DFT results

compound & symmetry & system & functional & remark & result & expt. \\
\hline
CaCu5-type SrCu5 & - & - & r2SCAN & - & density of states within about 0.4 eV of the Fermi level 0.401 states/eV per atom & - \\
SnSb2Se2Te2 & R3m & - & LDA & - & elastic constant C44 36.47 GPa; Poisson's ratio (Hill average) 0.245 & - \\
α-gallia(0001) & - & 4.5 Å thick layer & PBEsol & - & ionization energy 6.21 eV & - \\
Hf2Sn2S7Se & Cm & neutral antisite tin on the hafnium sublattice, 24 atoms per supercell, pure elements as reference & AM05 & doubtful: it includes the strain energy of another functional's geometry & formation energy 3.22 eV & - \\
HfTiSi2(100) & Pmn21 & 7.4 Å thick layer & revPBE & - & density of states within about 0.2 eV of the Fermi level 0.584 states/eV per atom & - \\
cubic spinel cadmium indium oxide & - & neutral oxygen-site vacancy, 28 atoms per supercell, pure elements as reference & PBE & - & formation energy 3.50 eV & - \\
wurtzite carborundum & - & germanium atom occupying a carbon lattice site, 1/18 substitution & LDA & - & substitution energy 4.11 eV & - \\
α-quartz germanium oxide & - & - & rigid-ion Morse (force field) & - & volume 16.6 Å³/atom & volume 13.53 Å³/atom (diffraction) \\